RbNa2Bi in Pmmn by PET-MAD-S 1.6 (machine-learned potential) (remark: doubtful: it relaxed to a cell whose proportions differ from the given one's by over 8%) → volume per atom 37.6 A^3/atom
IrRh₄ in I4/m by r²SCAN → volume per atom 13.8 A^3/atom
Cd₃HgZn₄Te₈ in R3m by HSE06 → volume per atom 32.1 A^3/atom
V₂MoS₆ in P6̄m2 by r²SCAN+rVV10 → volume per atom 18.3 A^3/atom
perovskite SrVO₃ by rMS-RPBEl → volume per atom 11.6 A^3/atom [lab value: volume 11.35 Å³/atom (diffraction)]
Cd₂ZnGe₂O₇ in P4̄2₁m by MACE-MPA-0 (machine-learned potential) → volume per atom 14.4 A^3/atom
Ca₈Zn₆AlCd in Cmmm by r²SCAN → volume per atom 25.1 A^3/atom
In4AsSb3 in Amm2 by PBEsol → volume per atom 33.0 A^3/atom